{"compound": "wurtzite aluminum antimonide", "system": "+1.5% isotropic strain within the (0001) plane", "method": "GW (G0W0 from LDA)", "calculated band gap [eV]": 1.1, "experimental value": "unstrained AlSb (zincblende, F-43m): band gap = 1.6 eV (0 K)"}
{"compound": "Sb2GeO5", "space_group": "Cmc2_1", "system": "strained +1.5% in shear between [100] and [001]", "method": "HSE06@PBE", "calculated band gap [eV]": 3.4}
{"compound": "HfZrSi2O8", "space_group": "C2/m", "method": "HSEsol", "calculated band gap [eV]": 4.2}
{"compound": "TiNiGeSi", "space_group": "Pm", "method": "PW91", "calculated band gap [eV]": 0.0}
{"compound": "Ta4Nb3C7", "space_group": "R-3m", "method": "PBEsol", "calculated band gap [eV]": 0.0}
{"compound": "Tl2MnCoBr6", "space_group": "P-3m1", "system": "+1.5% isotropic strain within the (0001) plane", "method": "PBEsol", "calculated band gap [eV]": 0.0}
{"compound": "dicalcium cuprate", "space_group": "Immm", "system": "strained +3.6% in shear between [001] and [100]", "method": "PBEsol", "calculated band gap [eV]": 0.0, "experimental value": "unstrained Ca2CuO3 (Immm): band gap = 1.7 eV (electron spectroscopy)"}
{"compound": "hafnium dioxide", "system": "two-dimensional crystal, biaxially strained in plane by -1.2%", "method": "HSEsol", "calculated band gap [eV]": 6.4}
{"compound": "W3ReS7Te", "space_group": "P3m1", "method": "LDA", "calculated band gap [eV]": 0.0}
{"compound": "Mg4GeSiO8", "space_group": "F-43m", "method": "PBEsol", "calculated band gap [eV]": 3.9}
{"compound": "normal spinel Mg2SnO4", "space_group": "Fd-3m", "method": "PBE0", "calculated band gap [eV]": 4.2}
{"compound": "B1 barium sulphide", "system": "+0.5% isotropic strain within the (001) plane", "method": "WC", "calculated band gap [eV]": 2.2, "experimental value": "unstrained BaS (Fm-3m): band gap = 3.81 eV (an indirect gap, at an unstated temperature)"}